r2SCAN predicts that hexagonal Ba2Mg6Au3 in P-62m has an electric field gradient Vzz at Au of -14.9 ×10²¹ V/m², a quadrupole asymmetry parameter for gold of 0.76, an absolute value of the nuclear quadrupole coupling constant of gold of 198 MHz and a frequency of the uppermost Au NQR line of 108 MHz.
r²SCAN with spin–orbit coupling gives monoclinic V2Pd8Ag in C2/m a magnetocrystalline anisotropy K of 0.40 MJ/m³, a magnetic anisotropy energy (MAE) of 0.20 meV per magnetic atom, a μ₀H_a of 3.9 T, a κ (magnetic hardness) of 2.72 and a theoretical limit of the magnetic energy product (BH)_max of 14 kJ/m³.
HSE06 with spin–orbit coupling predicts that free holes in orthorhombic TaPtS5 in Cmcm has a Seebeck coefficient α for a doping density of 1e+18/cm³ at 900 K of 3 μV K⁻¹.
r²SCAN with HSE06 band edges gives interstitial H in Ba3Hf2O7 in I4/mmm (in the growth that favours it most) a formation energy ΔEf with the Fermi level at the center of the bandgap of 0.84 eV.
r2SCAN gives the Fe 2p level in orthorhombic FePO4 in Cmcm (reference: LaFePO, in space group 129) a core-electron binding energy (CEBE) measured from the VB top of 708.68 eV, a XPS binding energy shift of 1.88 eV and a screening contribution to the core-level shift of 0.48 eV.
r2SCAN gives monoclinic BaBi2Ga2O7 in C2 an rms displacement of Ga along the a axis at 298 K of 0.091 Å, a √⟨u_b²⟩ of Ga at 298 K of 0.093 Å, a 298 K rms displacement ⟨u_c²⟩^(1/2) of gallium atoms of 0.113 Å, an rms displacement of O along the a axis at 298 K of 0.125 Å, a √⟨u_b²⟩ of O at 298 K of 0.123 Å and a 298 K rms displacement ⟨u_c²⟩^(1/2) of oxygen atoms of 0.141 Å.
r2SCAN predicts that KNa2Hg4 in I4/mmm has an electric field gradient Vzz at Hg of -14.4 ×10²¹ V/m², a quadrupole asymmetry parameter for mercury of 0.02, an absolute value of the nuclear quadrupole coupling constant of mercury of 134 MHz and a frequency of the uppermost Hg NQR line of 67.3 MHz.
r2SCAN predicts that hexagonal Y3Mg3CuAuZn in P-6 has a lowest plasmon energy of 3.98 eV, a width of the transparency window above the plasmon of 0.00 eV and a bandwidth of hyperbolic dispersion of 0.00 eV.
G0W0 and the Wannier-Mott model, for the lowest exciton, which may be dark or indirect gives tetragonal CuInTe2 in I-42d (on the r2SCAN+rVV10 structure) (remark: with the binding by the Wannier–Mott model) a calculated Eg (optical) of 0.97 eV. Measurements on it find a band gap of 0.95 eV (chalcopyrite, 298 K).
r²SCAN+U+rVV10 gives triclinic MoOSeCl7 in P-1 an energy above the hull (EAH) of 3 meV atom⁻¹.
r2SCAN gives monoclinic Rb2AuGaH6 in Cm an absolute value of the nuclear quadrupole coupling constant of gold of 1332 MHz and a frequency of the uppermost Au NQR line of 666 MHz.
r2SCAN predicts that the 189Os Mössbauer parameters of tetragonal PrOs4B4 in P42/n has an osmium isomer shift δIS (rel. to Ir-189 source) of -0.15 mm/s, an eQV_zz(Os) of 12.51 mm/s, an electric field gradient Vzz at Os of 17.6 ×10²¹ V/m² and a quadrupole asymmetry parameter for osmium of 0.71.
r²SCAN with spin–orbit coupling predicts that orthorhombic ScHf2Fe in Cmcm has a magnetocrystalline anisotropy K of 2.20 MJ/m³ and a magnetic anisotropy energy (MAE) of 1.1 meV per magnetic atom.
GW (G0W0 from r²SCAN) gives Ag2HgI4 in I-4 a calculated Eg^dir of 2.76 eV, a calculated band gap with SOC of 2.52 eV and a calculated minimum direct band gap with spin-orbit coupling of 2.52 eV. Experimentally, Ag2HgI4 (I-4) has a band gap of 2.45 eV (nanostructure, diffuse reflectance).
r²SCAN+rVV10 predicts that orthorhombic BaAu2InS4 in I222 has an electric field gradient Vzz at Au of -28.6 ×10²¹ V/m² and a quadrupole asymmetry parameter for gold of 0.16.
HSE06 gives n-type carriers in monoclinic Nd2O2(O2) in C2/m a Seebeck coefficient α for a doping density of 1e+21/cm³ at 300 K of -47 μV K⁻¹.